Simulation summary

Calculations on orthorhombic Cu2MgGe [Pnma] with r²SCAN yield a ρph(300 K) along the most conductive axis of 26.62 uOhm cm.
Calculations on ZrSiSe [P4/nmm] with PBEsol yield a ρph(300 K) along the most conductive axis of 16.24 uOhm cm, a maximum-to-minimum directional resistivity ratio of 3.11, a resistivity due to phonon scattering at 77 K, calculated with Ziman's formula of 2.15 uOhm cm, a temperature coefficient of the phonon-limited resistivity at 300 K of 0.399 % per K, a Drude relaxation time at 300 K of 39.6 fs and a Drude plasma frequency ωp from PBEsol of 2.43 eV.
With PBEsol, we obtain for cubic Co7Fe5Si4 [P-43m] a ρph(300 K) along the most conductive axis of 8.64 uOhm cm, an average current spin polarisation with electron–phonon scattering alone of 87 %, a magnitude of the average transport spin polarization (electron–phonon scattering only) of 87 % and a largest phonon-limited transport spin polarisation along any direction of 87 %.
Calculations on cubic Co7Mn [Fm-3m] with PBEsol yield a ρph(300 K) along the most conductive axis of 22.88 uOhm cm, an average current spin polarisation with electron–phonon scattering alone of 37 %, a magnitude of the average transport spin polarization (electron–phonon scattering only) of 37 % and a largest phonon-limited transport spin polarisation along any direction of 37 %.
Calculations on orthorhombic NiFeGd [Imma] with PBEsol yield a ρph(300 K) along the most conductive axis of 41.17 uOhm cm, an average current spin polarisation with electron–phonon scattering alone of -62 %, a magnitude of the average transport spin polarization (electron–phonon scattering only) of 62 % and a largest phonon-limited transport spin polarisation along any direction of 67 %.
Calculations on tetragonal Al4CuLu [I4/mmm] with r²SCAN yield a ρph(300 K) along the most conductive axis of 7.71 uOhm cm, a maximum-to-minimum directional resistivity ratio of 1.70, a ρph(77 K) from Ziman's formula with r2SCAN of 1.18 uOhm cm, a phonon-limited (1/ρ)(dρ/dT) at T = 300 K from r2SCAN of 0.379 % per K, a Drude relaxation time at 300 K (r2SCAN) of 17.6 fs and a plasma energy ħω_p (r2SCAN) of 5.57 eV.
Calculations on cubic Pt4Co5 [Fm-3m] with PBEsol yield a ρph(300 K) along the most conductive axis of 12.42 uOhm cm, an average current spin polarisation with electron–phonon scattering alone of 91 %, a magnitude of the average transport spin polarization (electron–phonon scattering only) of 91 % and a largest phonon-limited transport spin polarisation along any direction of 91 %.
With PBEsol, we obtain for tetragonal NiCo2Fe [P4/mmm] a ρph(300 K) along the most conductive axis of 2.14 uOhm cm, an average current spin polarisation with electron–phonon scattering alone of 89 %, a magnitude of the average transport spin polarization (electron–phonon scattering only) of 89 % and a largest phonon-limited transport spin polarisation along any direction of 89 %.
With PBEsol, we obtain for hexagonal Cr9C7N2 [P-6m2] a ρph(300 K) along the most conductive axis of 5.85 uOhm cm, a maximum-to-minimum directional resistivity ratio of 1.49, a resistivity due to phonon scattering at 77 K, calculated with Ziman's formula of 0.14 uOhm cm, a temperature coefficient of the phonon-limited resistivity at 300 K of 0.570 % per K, a Drude relaxation time at 300 K of 59.1 fs and a Drude plasma frequency ωp from PBEsol of 3.33 eV.
With PBEsol, we obtain for orthorhombic AlCrVB2 [Cmcm] a ρph(300 K) along the most conductive axis of 15.77 uOhm cm, a maximum-to-minimum directional resistivity ratio of 5.24, a resistivity due to phonon scattering at 77 K, calculated with Ziman's formula of 1.46 uOhm cm, a temperature coefficient of the phonon-limited resistivity at 300 K of 0.463 % per K, a Drude relaxation time at 300 K of 15.5 fs and a Drude plasma frequency ωp from PBEsol of 3.42 eV.
With PBEsol, we obtain for tetragonal AlCo3Fe2 [I4/mmm] a ρph(300 K) along the most conductive axis of 5.36 uOhm cm, an average current spin polarisation with electron–phonon scattering alone of 91 %, a magnitude of the average transport spin polarization (electron–phonon scattering only) of 91 % and a largest phonon-limited transport spin polarisation along any direction of 98 %.
Calculations on tetragonal Co3Mn [P4/mmm] with PBEsol yield a ρph(300 K) along the most conductive axis of 15.07 uOhm cm, an average current spin polarisation with electron–phonon scattering alone of 85 %, a magnitude of the average transport spin polarization (electron–phonon scattering only) of 85 % and a largest phonon-limited transport spin polarisation along any direction of 92 %.
Calculations on Ni2B [I4/mcm] (spin-orbit: if heavy) with r²SCAN yield a ρph(300 K) along the most conductive axis of 6.14 uOhm cm, a maximum-to-minimum directional resistivity ratio of 1.58, a phonon-limited resistivity at 77 K from the Ziman formula (r2SCAN, including any spin-orbit correction) of 0.76 uOhm cm, a phonon-limited TCR at 300 K (r2SCAN, including any SOC correction) of 0.418 % per K, a τ_Drude (300 K, r2SCAN, SOC-corrected where applicable) of 23.3 fs and a r2SCAN plasma energy including any spin-orbit correction of 5.08 eV.
With PBEsol, we obtain for orthorhombic VTi2ScB8 [Fmmm] a ρph(300 K) along the most conductive axis of 8.47 uOhm cm, a maximum-to-minimum directional resistivity ratio of 1.15, a resistivity due to phonon scattering at 77 K, calculated with Ziman's formula of 0.31 uOhm cm, a temperature coefficient of the phonon-limited resistivity at 300 K of 0.527 % per K, a Drude relaxation time at 300 K of 50.5 fs and a Drude plasma frequency ωp from PBEsol of 3.25 eV.
With r²SCAN, we obtain for trigonal Rh2Li3Ge [P-3m1] (spin-orbit: if heavy) a ρph(300 K) along the most conductive axis of 18.46 uOhm cm, a maximum-to-minimum directional resistivity ratio of 2.38, a phonon-limited resistivity at 77 K from the Ziman formula (r2SCAN, including any spin-orbit correction) of 3.70 uOhm cm, a phonon-limited TCR at 300 K (r2SCAN, including any SOC correction) of 0.370 % per K, a τ_Drude (300 K, r2SCAN, SOC-corrected where applicable) of 13.9 fs and a r2SCAN plasma energy including any spin-orbit correction of 3.92 eV.
With r²SCAN, we obtain for tetragonal Sc2BC2 [I4/mmm] a ρph(300 K) along the most conductive axis of 12.16 uOhm cm, a maximum-to-minimum directional resistivity ratio of 2.49, a ρph(77 K) from Ziman's formula with r2SCAN of 0.91 uOhm cm, a phonon-limited (1/ρ)(dρ/dT) at T = 300 K from r2SCAN of 0.493 % per K, a Drude relaxation time at 300 K (r2SCAN) of 16.2 fs and a plasma energy ħω_p (r2SCAN) of 3.86 eV.
Calculations on tetragonal Al4CuZr [I4/mmm] with r²SCAN yield a ρph(300 K) along the most conductive axis of 11.32 uOhm cm, a maximum-to-minimum directional resistivity ratio of 2.46, a ρph(77 K) from Ziman's formula with r2SCAN of 1.60 uOhm cm, a phonon-limited (1/ρ)(dρ/dT) at T = 300 K from r2SCAN of 0.387 % per K, a Drude relaxation time at 300 K (r2SCAN) of 12.7 fs and a plasma energy ħω_p (r2SCAN) of 5.22 eV.
Calculations on tetragonal Zr2Ge [I4/mcm] with PBEsol yield a ρph(300 K) along the most conductive axis of 11.79 uOhm cm, a maximum-to-minimum directional resistivity ratio of 2.64, a resistivity due to phonon scattering at 77 K, calculated with Ziman's formula of 2.74 uOhm cm, a temperature coefficient of the phonon-limited resistivity at 300 K of 0.368 % per K, a Drude relaxation time at 300 K of 18.0 fs and a Drude plasma frequency ωp from PBEsol of 3.68 eV.
With PBEsol, we obtain for rhombohedral Ca2N [R-3m] a ρph(300 K) along the most conductive axis of 7.61 uOhm cm, a maximum-to-minimum directional resistivity ratio of 15.94, a resistivity due to phonon scattering at 77 K, calculated with Ziman's formula of 1.01 uOhm cm, a temperature coefficient of the phonon-limited resistivity at 300 K of 0.409 % per K, a Drude relaxation time at 300 K of 61.2 fs and a Drude plasma frequency ωp from PBEsol of 2.69 eV. Measurements on it find a plasma energy of 2.78 eV (Drude-Lorentz fit to reflectivity).
Calculations on BaB3C12N3H [P-6] (spin-orbit: if heavy) with r²SCAN yield a ρph(300 K) along the most conductive axis of 7.39 uOhm cm, a maximum-to-minimum directional resistivity ratio of 638.41, a phonon-limited resistivity at 77 K from the Ziman formula (r2SCAN, including any spin-orbit correction) of 1.32 uOhm cm, a phonon-limited TCR at 300 K (r2SCAN, including any SOC correction) of 0.591 % per K, a τ_Drude (300 K, r2SCAN, SOC-corrected where applicable) of 42.8 fs and a r2SCAN plasma energy including any spin-orbit correction of 3.21 eV.
With PBEsol, we obtain for tetragonal Hf4Si3AsTe4 [P-42m] a ρph(300 K) along the most conductive axis of 12.99 uOhm cm, a maximum-to-minimum directional resistivity ratio of 6.37, a resistivity due to phonon scattering at 77 K, calculated with Ziman's formula of 2.43 uOhm cm, a temperature coefficient of the phonon-limited resistivity at 300 K of 0.384 % per K, a Drude relaxation time at 300 K of 24.3 fs and a Drude plasma frequency ωp from PBEsol of 3.34 eV.
Calculations on hexagonal AlMnB4 [P6/mmm] with PBEsol yield a ρph(300 K) along the most conductive axis of 23.23 uOhm cm, a magnitude of the average transport spin polarization (electron–phonon scattering only) of 0.00 % and a largest phonon-limited transport spin polarisation along any direction of 0.00 %.
Calculations on hexagonal NbTi2B6 [P6/mmm] with PBEsol yield a ρph(300 K) along the most conductive axis of 5.01 uOhm cm, a maximum-to-minimum directional resistivity ratio of 1.00, a resistivity due to phonon scattering at 77 K, calculated with Ziman's formula of 0.17 uOhm cm, a temperature coefficient of the phonon-limited resistivity at 300 K of 0.529 % per K, a Drude relaxation time at 300 K of 25.6 fs and a Drude plasma frequency ωp from PBEsol of 6.17 eV.
With r²SCAN, we obtain for hexagonal InNi3Ge2 [P6/mmm] (spin-orbit: if heavy) a ρph(300 K) along the most conductive axis of 6.46 uOhm cm, a maximum-to-minimum directional resistivity ratio of 3.99, a phonon-limited resistivity at 77 K from the Ziman formula (r2SCAN, including any spin-orbit correction) of 2.22 uOhm cm, a phonon-limited TCR at 300 K (r2SCAN, including any SOC correction) of 0.357 % per K, a τ_Drude (300 K, r2SCAN, SOC-corrected where applicable) of 16.7 fs and a r2SCAN plasma energy including any spin-orbit correction of 4.76 eV.